Compound, Space group, Case, Method, V/N [A^3/atom], experiment
body-centered cubic silver, -, -, DFT (PBEsol), 16.7, Ag (Fm-3m): volume 17.06 Å³/atom (diffraction)
beta-cristobalite silica, I-42d, P = 5 GPa, Vashishta (force field), 12.4, SiO2 (P3221) at ambient pressure: volume 12.54 Å³/atom (diffraction)
MgCdSeTe, Pmm2, -, DFT (PBEsol), 30.4, -
rhombohedral ordered Sn0.125Si0.875, R3m, -, PET-OMAD-S (machine-learned potential), 21.6, -
FeB-type HfSi, Pnma, -, SevenNet-l3i5 (machine-learned potential), 17.2, volume 16.97 Å³/atom (diffraction)
body-centered cubic tungsten, -, -, DFT (PBE), 16.1, "volume 15.85 Å³/atom (298 K, diffraction)"
monoclinic BaSeS, Cc, -, MACE-MPA-0 (machine-learned potential), 32.7, -
reidite (ZrSiO4), I41/a, +1% biaxial strain in the (001) plane, rigid-ion Morse (force field), 10.1, unstrained ZrSiO4 (I41/a): volume 10.09 Å³/atom (diffraction)
cubic Cu2IrGa, Fm-3m, P = 5 GPa, DFT-LDA, 12.2, -
orthorhombic AlSb (aluminum antimonide), Pmmn, -, DFT (PBE), 23.8, AlSb (F-43m): volume 28.86 Å³/atom (diffraction)
cubic boron phosphide, -, -, DFT-LDA, 11.4, volume 11.77 Å³/atom (diffraction)
BiAlO3, R32, -, r2SCAN meta-GGA, 12.2, -
K2PdCl4, P4/mmm, -, DFT-LDA, 25.6, volume 28.77 Å³/atom (diffraction)
SbAs, R3m, -, SevenNet-l3i5 (machine-learned potential), 27.0, SbAs (R-3m): volume 25.35 Å³/atom (diffraction)
Ge2BiSb3S8, C222, -, PET-MAD-S 1.6 (machine-learned potential), 23.7, -
tetragonal La2NiTiO6, P4/mmm, -, PET-OMat-S (machine-learned potential), 12.2, -
tetragonal GaAl2, I4/mmm, -, DFT (PBEsol), 16.4, -
orthorhombic ordered Mg0.25Cd0.25Zn0.5S, Amm2, +2.4% isotropic strain within the (010) plane, PET-OMat-S (machine-learned potential), 23.0, -
rhombohedral ordered Ga0.75Sc0.125In0.125N, R-3m, -, SevenNet-0+D3(BJ) (machine-learned potential), 10.1, -
monoclinic Na6ZnGe2, C2/m, -, r2SCAN meta-GGA, 24.6, -
tetragonal LiInO2 (lithium indium oxide), P4/mmm, P = 5 GPa, rev-vdW-DF2, 10.1, -
hexagonal Au2CuAl, P-6m2, P = 4 GPa, PET-MAD-S 1.6 (machine-learned potential), 15.2, -
orthorhombic CrFeNi2, Pmmm, -, SevenNet-l3i5 (machine-learned potential), 11.1, -
cubic Ni (nickel), Fm-3m, -, r2SCAN meta-GGA, 10.5, volume 10.94 Å³/atom (diffraction)